DFT results

Calculations on TiTaRu2 [P4/mmm] with r²SCAN yield a density of electronic states g(E) within roughly 0.4 eV on either side of the Fermi level of 0.934 states/eV per atom.
In the lab, As2Se3 (C2/m) shows a volume of 23.13 Å³/atom (diffraction). Calculations on As2Se3 [C2/m] with PET-OMAD-S+D3(BJ) (machine-learned potential) yield an average volume per atom of 21.3 A^3/atom.
With DFT-LDA, we obtain for a sheet of SiMoN2H4 [Amm2] (2 layers) a cleavage energy E_cl of 0.26 J/m^2.
In the lab, PbSe (Fm-3m) shows an electron affinity of 4.2 eV. Calculations on the (001) face of clausthalite (PbSe) (9.4 Å film) with GGA-PBE yield a conduction band minimum below the vacuum level of 3.72 eV.
Calculations on ordered Zn0.75Cd0.25S [P-43m] with GGA-PBEsol yield a theoretical density of 4.432 g/cc, an average nearest-neighbor distance ⟨d_NN⟩ of 2.351 Å, a unit-cell parameter a of 5.470 Å, a mean nearest-neighbour (NN) distance of cadmium for a coordination number of 4 of 2.488 Å and a mean nearest-neighbour (NN) distance of zinc for a coordination number of 4 of 2.332 Å.
Calculations on a neutral Zr vacancy in ordered Hf0.5Zr0.5O2 [P-4m2] (24-atom cell) with GGA-PBEsol (remark: doubtful) yield a largest on-site spin moment of 0.607 μB.
With r²SCAN, we obtain for the (001) face of MoSi2-type Ti2Zn (5.4 Å film) a theoretical band-gap energy of 0.00 eV.
Calculations on a (110)-oriented slab of RuFe (about 8 Å thick, with Ni for the outermost Ru) with PBE+rVV10L yield a work function φ of 4.69 eV.
With GGA-PBEsol, we obtain for YSc4N5 [C2/m] a minimum atomic pair distance r_min of 2.188 Å.
With optB88-vdW, we obtain for a sheet of InGaSe2 [P63mc] (2 layers) a theoretical E_g^dir of 1.145 eV.
Calculations on a sheet of BiSbSe2Te [C2/m] (1 layer) with MACE-MPA-0+D3(BJ) (machine-learned potential) yield a cleavage energy E_cl of 0.38 J/m^2.
With GGA-PBEsol, we obtain for OsRuB4 [Pmm2] a unit-cell parameter a of 2.857 Å, a b lattice parameter of 4.649 Å, a lattice constant c of 4.042 Å, a theoretical density of 10.35 g/cc, an average nearest-neighbor distance ⟨d_NN⟩ of 1.932 Å and a minimum atomic pair distance r_min of 1.813 Å.
With PET-OMAD-S (machine-learned potential), we obtain for NaLiSrGeS4 [I-4] a ΔH_f of -1.23 eV/atom.
Calculations on an ultrathin sheet of NdLaBr4 [C2/m] (1 layer) with DFT-LDA yield a theoretical band-gap energy of 0.00 eV.
Calculations on KNaZn2F6 [Fm-3m] with SCAN yield a ΔH_f of -2.73 eV/atom.
With PBE+D3(BJ), we obtain for Bi on the W site in NbWS2Se2 [P-6m2] (1 in 4) a density of electronic states g(E) within roughly 0.4 eV on either side of the Fermi level of 0.512 states/eV per atom.